First-principles data

Crystal, Symmetry, Method, Remark, Result, experimental value
Cu3InO6, "Cmmm, orthorhombic", r²SCAN+rVV10, -, calculated direct band gap 0.51 eV, -
ordered Mg0.8Zn0.2Se, "R3m, rhombohedral", HSE, -, calculated direct band gap 2.97 eV; calculated energy gap including spin-orbit interaction 2.84 eV; crystallographic density Dx 3.60 g/cm³; energy above the convex hull of competing phases 12 meV/atom, -
Ag2InGaTe4, I-4, HSE, -, calculated direct band gap 1.12 eV; calculated energy gap including spin-orbit interaction 0.89 eV, "AgGa0.5In0.5Te2 (alloy, I-42d): band gap 1.12 eV (film, 295 K, optical absorption edge), band gap 1.16 eV (film, 295 K, optical absorption edge)"
Ca3MgSe4, P4/mmm, HSE, -, calculated direct band gap 2.95 eV, -
Ba2NdBiO6, C2/m, HSE, 4f levels left out, calculated direct band gap 3.64 eV, -
FeTiO3, "P-1, triclinic", r²SCAN+U+rVV10, -, calculated direct band gap 2.02 eV, -
SnSb2Te4, "R-3m, rhombohedral", HSE, -, calculated direct band gap 0.25 eV, -
AuSbTe, "C2/c, monoclinic", r²SCAN, -, calculated direct band gap 0.62 eV, -
ordered inverse spinel Zn2TiO4, -, HSE, -, calculated direct band gap 4.24 eV; crystallographic density Dx 5.32 g/cm³; energy above the convex hull of competing phases 18 meV/atom, "Zn2TiO4 (cubic inverse spinel, Fd-3m): optical gap 3.56 eV (direct Tauc plot, phase assigned within multiphase powder, diffuse reflectance Tauc plot); Zn2TiO4 (spinel, Fd-3m): density 5.33 g/cm³ (X-ray density)"
AgInTeSe, I212121, HSE, -, calculated direct band gap 0.92 eV; calculated energy gap including spin-orbit interaction 0.75 eV, -
Nd3BiO6, "R-3, rhombohedral", HSE, 4f levels left out, calculated direct band gap 3.86 eV, -
Ba3In2O5Cl2, I4/mmm, HSE, -, calculated direct band gap 3.86 eV, -